First-principles data

Within DFT-PBEsol, vacancy-ordered double perovskite rubidium hexachloroplatinate is found to have a volume of 26.8 Å3/atom. Measurements on it find a volume of 26.81 Å³/atom (diffraction). Within DFT-PBEsol, GaAl₂PAs₂ in Cm is found to have a bulk elastic modulus of 76 GPa. fluorite-type platinum dialuminide was studied in optB86b-vdW, where its volume equals 17.3 Å3/atom. Experimentally, it has a volume of 17.20 Å³/atom (diffraction). ordered Si₀.₅Ge₀.₅ in P-6m2 (under biaxial strain of +1.2% in the (0001) plane) was studied in DFT-PBEsol, where its C33 equals 181.5 GPa, its C44 equals 43.46 GPa, its E_strained − E_unstrained equals 3.568 meV atom⁻¹, its ⟨σ∥⟩ (tension positive) equals 2.279 GPa, its VRH Poisson's ratio equals 0.204 and its longitudinal acoustic velocity (polycrystalline average) equals 6.179 km s⁻¹. HfNbCN in P3m1 was studied in DFT-PBEsol, where its volume equals 11.2 Å3/atom. Within DFT (LDA), zinc-blende InP in F-43m (-1.5% biaxial strain in the (001) plane) is found to have an E_strained − E_unstrained of 3.396 meV atom⁻¹ and a ⟨σ∥⟩ (tension positive) of -1.484 GPa. Within DFT-PBEsol, layered LiCoO2 in R-3m (remark: without LO-TO splitting) is found to have a top zone-centre optical mode of 586 cm-1. Experimentally, it has a highest zone-centre phonon of 595 cm⁻¹ (rhombohedral layered, Raman spectroscopy). Within DFT-PBE, L12 PdCu3 in Pm-3m (remark: doubtful) is found to have a mean Fermi speed of 6.290 10⁵ m/s. Within DFT-r2SCAN, NaNSiO in R3m (remark: doubtful: the gap is so narrow that the bands may be inverted) is found to have an electron effective mass of 0.18 m₀. Within DFT-PBEsol, ordered Si₀.₅Ge₀.₂₅Sn₀.₂₅ in Fmm2 (-1.5% strain applied along the [010] axis) is found to have a volume of 25.1 Å3/atom. TlYSe2 in R-3m was studied in optB88-vdW, where its volume equals 29.3 Å3/atom. L11 PtCu in R-3m was studied in DFT-PBE, where its mean Fermi speed equals 7.620 10⁵ m/s, its free-carrier plasma energy averaged over all directions equals 7.089 eV, its basal-plane Drude plasma energy ħω_p equals 7.938 eV, its ħω_p,c equals 4.973 eV, its direction-averaged resistivity scaling figure of merit (ρ0λ) equals 8.044 10⁻¹⁶ Ω m² and its ρ0λ within the basal plane equals 6.545 10⁻¹⁶ Ω m². ordered Ge₀.₇₅Si₀.₂₅ in P-4m2 was studied in DFT-PBEsol, where its calculated direct band gap equals 0.571 eV. β-tin in I4₁/amd (under biaxial strain of -1% in the (001) plane) was studied in PBE+D3(BJ), where its N(E) within ~0.2 eV of EF equals 0.462 states/eV per atom, its mean Fermi speed equals 12.89 10⁵ m/s, its E_strained − E_unstrained equals 2.178 meV atom⁻¹ and its ⟨σ∥⟩ (tension positive) equals -1.303 GPa. Within DFT-r2SCAN, Ag₂InAu in P4/mmm is found to have a D_calc of 11.90 g cm⁻³, an average nearest-neighbour interatomic distance of 2.897 Å, a unit-cell parameter a of 4.096 Å, a lattice parameter c of 4.386 Å and a mean Au-site bond distance (CN = 12) of 2.966 Å. gallium arsenide ([110] axis strained by +2.4%, remaining dimensions unchanged) was studied in DFT (LDA), where its lowest ω_opt(Γ) (< 0 if imaginary) equals 260.1 cm-1.